First-principles data

crystal, space group, case, lab value, theory, remark, result
tetragonal MgMn3S4, P-4m2, -, -, LDA, -, net magnetic moment 0.00 μB/atom
rhombohedral KBiO2, R-3m, -, -, PBEsol, -, calculated smallest direct gap 1.671 eV
monoclinic MgHgAs2O7, C2, -, -, mBJ, -, mean electron effective mass 0.43 m_e
monoclinic Nb3WO8, P2/m, uniaxial strain ε = -2% along [010], -, PBEsol, doubtful, energy relative to the unstrained cell 4.378 meV/atom
tetragonal Co2NiPtCu4, P4mm, -, -, SevenNet-0 (machine-learned potential), -, volume 11.9 Å³/atom
monoclinic Pd2InSb, P21, at 4 GPa, -, LDA, -, calculated band gap 0.00 eV
tetragonal CrN, I4/mmm, (001) plane strained biaxially by -0.5%, unstrained CrN (Fm-3m): volume = 8.92 Å³/atom (diffraction), PBEsol, -, volume 8.4 Å³/atom
Fe2CoNi, Pmma, +3% biaxial strain in the (010) plane, -, PBEsol, -, volume 10.9 Å³/atom
tetragonal SnPbSe2, P4/mmm, -, -, PET-OMat-S (machine-learned potential), -, formation energy -0.50 eV/atom
orthorhombic SrPb2Zr3O9, Amm2, cell parameters taken from CaPb2Zr3O9, -, HSE06@PBE, -, calculated band gap 4.51 eV
tetragonal Ta4NBr, P4mm, -, -, PBE, "doubtful: the k-mesh, or the interpolation on it, may be too coarse", density of states within about 0.2 eV of the Fermi level 0.581 states/eV per atom
CdCl2-type CoCl2, -, (0001) plane strained biaxially by -1.5%, -, rev-vdW-DF2, -, lowest optical phonon at the zone centre (negative if imaginary) 160.5 cm⁻¹
trigonal CuBaGaF6, P312, -, -, PET-MAD-S 1.6 (machine-learned potential), -, bulk modulus 60 GPa
cubic GeTiO3, Pm-3m, -, -, WC, without LO-TO splitting, highest zone-center phonon frequency 578 cm-1
NaMgBO3, C2/c, -, -, r²SCAN+D3(BJ)-ATM, -, formation energy -2.65 eV/atom
monoclinic Mg2CdZnO4, Cm, -, -, PBE, -, formation energy -1.89 eV/atom